First-principles data

We ran vdW-DF on Pd₂ZrSrAs₂ [R3m, rhombohedral] and found that its calculated VBM–CBM gap is 0.00 eV.
We ran r²SCAN+rVV10 on GaBN2 [P-62m] (at 0.5 GPa) and found that its calculated VBM–CBM gap is 2.70 eV.
When WNbO₄ [Cmmm, orthorhombic] (+1.5% [100] uniaxial strain, lateral dimensions fixed) is calculated with PET-OMAD-S (machine-learned potential), the elastic strain energy is 5.350 meV atom⁻¹ and the axial stress under uniaxial loading (tensile positive) is 9.839 GPa.
We ran revPBE on Ta2W4CN5 [P3m1] and found that its DOS near EF (about ±0.4 eV) is 0.360 states/eV per atom.
We ran MACE-MPA-0 (machine-learned potential) on AlCd2 [I4/mmm] and found that its V/N is 21.6 Å3/atom.
We ran PET-MAD-S 1.6+D3(BJ) (machine-learned potential) on a sheet of LaOBiS2 (+3% biaxial strain in its plane) and found that its elastic strain energy is 17.57 meV atom⁻¹ and its average in-plane stress (tensile positive) is 5.425 N/m.
When ordered BaZr₀.₅Ti₀.₅O₃ [Pmm2, orthorhombic] (-3% (001) biaxial strain) is calculated with DFT (r2SCAN), the calculated minimum direct energy gap is 3.576 eV.
We ran DFT (r2SCAN) on Ti₂PbBaO₆ [P4/mmm, tetragonal] and found that its V/N is 12.5 Å3/atom.
When 3R-MoSe₂ (+1% (0001) biaxial strain) is calculated with HSE06@PBE, the calculated minimum direct energy gap is 1.901 eV. In the lab, unstrained MoSe2 (P63/mmc) shows a smallest direct gap of 1.54 eV (spectroscopic ellipsometry).
We ran rigid-ion Morse (force field) on Zn₆MgO₇ [Cm, monoclinic] (+1.5% (001) biaxial strain) and found that its elastic strain energy is 1.863 meV atom⁻¹ and its avg. in-plane stress (+ = tension) is 1.653 GPa.
When CSi7 [Amm2] (-1.2% biaxial strain in the (100) plane) is calculated with DFT (r2SCAN), the calculated VBM–CBM gap is 0.00 eV.
When an ultrathin sheet of TiSSe (fixed HfSSe cell) is calculated with rSCAN (remark: doubtful), the electron affinity χ is 5.54 eV.
We ran DFT (LDA) on TaSbV₂O₁₀ [Pm, monoclinic] and found that its electron band mass is 2.01 mₑ.
When ScMg₄Ca [P6̄m2, hexagonal] is calculated with MACE-MPA-0 (machine-learned potential), the ΔEf is -0.03 eV per atom.
We ran DFT (LDA) on Mo4S2Se3Te3 [Pm] and found that its calculated VBM–CBM gap is 0.00 eV.
We ran DFT (LDA) on ordered AlP₀.₅As₀.₅ [P3m1, trigonal] (+1% (0001) biaxial strain) and found that its min. optical phonon freq. at Γ (imag. as negative) is 49.72 cm-1, its average high-frequency dielectric constant is 8.920, its directionally averaged long-wavelength refractive index is 2.987 and its double refraction (ne − no) is -0.020.
When MnKSi₂O₆ [C2/c, monoclinic] is calculated with PBE+U, the V/N is 12.0 Å3/atom.
We ran PET-OMAD-S (machine-learned potential) on InSc₂N₃ [P3̄m1, trigonal] (+1% (101̄0) biaxial strain) and found that its V/N is 11.8 Å3/atom.
We ran DFT (PBEsol) on TiNiLi₂S₄ [P2/m, monoclinic] (+1% axial strain in the [001] direction) and found that its V/N is 15.2 Å3/atom.
We ran DFT (PBE) on HgHfNSb [P3m1] (remark: doubtful) and found that its DOS near EF (about ±0.2 eV) is 0.161 states/eV per atom and its average Fermi velocity is 2.310 10⁵ m/s.
We ran DFT (PBEsol) on NiAuSe₂ [Amm2, orthorhombic] and found that its V/N is 20.7 Å3/atom.
We ran DFT (PBEsol) on CaF2 [Fm-3m] (at 2.5 GPa) and found that its unit-cell parameter a is 5.364 Å, its ρ_calc is 3.360 g/cc, its mean nearest-neighbour (NN) spacing is 2.323 Å and its ⟨d⟩ from the Ca site to its 8 NNs is 2.323 Å. As measured, CaF2 (CaF2 type, Fm-3m) at ambient pressure has a density of 3.18 g/cm³. As measured, CaF2 (cubic, Fm-3m) at ambient pressure has a = 5.46 Å.
We ran DFT (PBE) on Nd₂S₂Te [P3̄m1, trigonal] and found that its ΔEf is -1.89 eV per atom.
We ran HSE06@PBE on Ga₃P₂As [P3m1, trigonal] (shear strain of +5.4% between the [11̄00] and [0001] directions) and found that its calculated minimum direct energy gap is 1.930 eV.
We ran rSCAN on an ultrathin sheet of InSbS₃ (remark: doubtful: it includes the strain energy of another functional's geometry) and found that its ΔEf is -0.48 eV per atom.
We ran PBE+D3(BJ) on 1T-TiSe₂ (-0.8% (0001) biaxial strain) and found that its calculated VBM–CBM gap is 0.00 eV. In the lab, unstrained TiSe2 (1T, normal state (1x1x1), P-3m1) shows a band gap of 0.07 eV (300 K, earlier equilibrium experiments).
We ran DFT (PBEsol) on ordered AlAs₀.₁₂₅P₀.₃₇₅Sb₀.₅ [R3m, rhombohedral] (under 4.5 GPa) and found that its unit-cell parameter a is 8.080 Å, its unit-cell edge length c is 19.93 Å, its ρ_calc is 3.848 g/cc, its mean nearest-neighbour (NN) spacing is 2.415 Å, its shortest P–X distance (X in the first shell) is 2.338 Å and its distance from P to its farthest first-shell neighbor is 2.419 Å.
When GaCuO₂ [P4mm, tetragonal] is calculated with PBE+U+D3(BJ), the DOS near EF (about ±0.2 eV) is 0.309 states/eV per atom and the average Fermi velocity is 5.599 10⁵ m/s.
We ran MACE-MPA-0 (machine-learned potential) on MoZrCrN3 [P3m1] (remark: not the ground state) and found that its G_Hill is 73.35 GPa, its E_VRH is 198.2 GPa, its elastic constant C11 is 330.9 GPa, its elastic constant C12 is 163.4 GPa, its elastic constant C13 is 175.1 GPa and its elastic constant C33 is 303.3 GPa.
When Ge₅C₃ [P4̄3m, cubic] (+2% axial strain in the [001] direction) is calculated with PET-OMat-S (machine-learned potential) (remark: without LO-TO splitting), the ω_max(Γ) is 593 cm-1.
When WMoS3Se [P3m1] (+2% biaxial strain in the (0001) plane) is calculated with DFT (LDA) (remark: doubtful), the electron band mass is 0.41 mₑ.
When orthorhombic ZnSiN₂ [Pna2₁, orthorhombic] (under 15 GPa) is calculated with DFT (r2SCAN), the unit-cell parameter a is 5.127 Å, the b-axis length is 6.129 Å, the unit-cell edge length c is 4.930 Å, the ρ_calc is 5.209 g/cc, the mean nearest-neighbour (NN) spacing is 1.780 Å and the shortest Zn–X distance (X in the first shell) is 1.982 Å. As measured, ZnSiN2 (Pna21) has a = 5.246, b = 6.28, c = 5.022 Å (powder XRD, on the paper's own axes).